Computed values

When KAlS2 in I-42d is calculated with PBEsol, the atomic volume is 24.6 Å^3/atom.

When EuAg2Zn2 in I4/mmm is calculated with r2SCAN, the softest optical mode frequency at q = 0 (negative if unstable) is 78.71 cm⁻¹.

When ordered CaAl0.5In1.5O4 in Pm is calculated with r2SCAN, the total (electronic + ionic) dielectric constant is 16.5.

We ran r2SCAN on bcc Nb and found that its atomic volume is 18.0 Å^3/atom. Experiment gives it a volume of 17.98 Å³/atom (diffraction).

We ran r2SCAN+SOC on HfPb2 in Cmcm and found that its DOS near E_F (about ±0.2 eV) is 0.349 states/eV per atom.

We ran GAM on Ag4NiAu in P4/mmm and found that its formation energy per atom is 0.09 eV/atom.

We ran PET-MAD-S 1.6+D3(BJ) (machine-learned potential) on BaCa2Pb3S6 in C2/m and found that its formation energy per atom is -1.63 eV/atom.

When Ga5AlPBi5 in P3m1 is calculated with PBEsol, the formation energy per atom is 0.07 eV/atom.

When 1T-HfS2 in P-3m1 ([1-100], [11-20] shear strain component = +1.5%) is calculated with HSE06+D3(BJ), the calculated band gap E_g is 1.82 eV. Measurements on unstrained HfS2 (P-3m1) find a band gap of 2.02 eV (300 K, transmittance and thermoreflectance).

When ScPdCuZn in F-43m is calculated with MACE-MPA-0 (machine-learned potential), the compression modulus is 95 GPa.

We ran PBEsol on ordered Na0.5K0.5In0.5Ga0.5F3 in F-43m ([001], [110] shear strain component = +1.5%) and found that its E_strained − E_unstrained is 0.109 meV per atom and its shear stress is 0.165 GPa.

We ran HSE06 on MgZnO2 in P-4m2 (at 5 GPa) and found that its calculated smallest valence-to-conduction band gap at the same k-point is 3.812 eV. In experiments on MgZnO2 (alloy, P63mc), the band gap is 4.5 eV (film).

When CoMn3Ni4 in P4/mmm (+2.4% strain along [110], no Poisson relaxation) is calculated with PBEsol (remark: not the ground state; without LO-TO splitting), the highest optical phonon frequency at Γ is 278 cm⁻¹.

We ran r2SCAN on Ag3VTe4 in P-43m and found that its atomic volume is 32.9 Å^3/atom.

When SnSi5C2 in Amm2 is calculated with LDA, the DOS near E_F (about ±0.2 eV) is 0.230 states/eV per atom.

When RbCoSe2 in I-4m2 is calculated with SevenNet-0 (machine-learned potential), the atomic volume is 26.9 Å^3/atom.

When LiC2HO2 in P-1 (-1.5% uniaxial strain along [100]) is calculated with r2SCAN (remark: without LO-TO splitting), the highest optical phonon frequency at Γ is 3180 cm⁻¹.

When Ag3SO4F in P-43m (at 8 GPa) is calculated with PBEsol+D3(BJ), the atomic volume is 12.2 Å^3/atom.

We ran r2SCAN on Mg6Al2N in Fm-3m and found that its DOS near E_F (about ±0.2 eV) is 0.414 states/eV per atom.

We ran r2SCAN on KRbGa2F6 in P1 and found that its Γ-point frequency of the computational cell's topmost phonon branch is 590.6 cm⁻¹ and its energy of mixing ΔE_mix (reference states: RbGaF3 and KGaF3, both in space group P-1) is 2.274 meV per atom.

We ran PBEsol on La4Se3SCl4 in Pm and found that its formation energy per atom is -2.28 eV/atom.

We ran r2SCAN on HfNbSi2C4 in P3m1 and found that its ρ is 6.149 g cm⁻³, its ⟨d_NN⟩ is 1.969 Å, its cell parameter a is 3.272 Å, its length of lattice vector c is 10.94 Å and its mean distance between the niobium site and the 4 closest atoms is 2.063 Å.

We ran r2SCAN+D4 on AcCuOTe in P4/nmm ((001) in-plane biaxial strain of +2%) and found that its total (electronic + ionic) dielectric constant is 18.0.

We ran HSE12 on ordered Ba0.5Sr0.5Ga2 in P6/mmm and found that its DOS near E_F (about ±0.2 eV) is 0.404 states/eV per atom.

When Ni3Zn in Pm-3m is calculated with HSE06, the softest optical mode frequency at q = 0 (negative if unstable) is 182.1 cm⁻¹.

We ran PBEsol0 on B7P2Bi3Sb2 in R3m and found that its calculated band gap E_g is 1.29 eV.

When ZnO in P63mc (+1% (11-20) biaxial strain, out-of-plane dimension fixed) is calculated with HSE06, the softest optical mode frequency at q = 0 (negative if unstable) is 32.87 cm⁻¹.

We ran DD-RSH-CAM on CsK2F3 in P-3m1 and found that its calculated smallest valence-to-conduction band gap at the same k-point is 11.71 eV.

We ran PBEsol on ordered Ni2Ga0.5Al0.5Sn in Pmmm and found that its ρ is 8.668 g cm⁻³, its ⟨d_NN⟩ is 2.599 Å, its cell parameter a is 3.111 Å, its lattice constant b is 4.179 Å, its length of lattice vector c is 8.384 Å and its mean distance between the nickel site and the 8 closest atoms is 2.607 Å.

When Ag4CuAl5 in P4/mmm (cell parameters taken from Ru4CuAl5) is calculated with r2SCAN, the DOS near E_F (about ±0.2 eV) is 0.263 states/eV per atom.

We ran r2SCAN on Sc3InN4 in Pmmm (-1.2% biaxial strain in the (010) plane) (remark: without LO-TO splitting) and found that its highest optical phonon frequency at Γ is 632 cm⁻¹.

We ran HSE06 on ordered BeSn0.5Ge0.5PAs in C2 and found that its atomic volume is 19.7 Å^3/atom.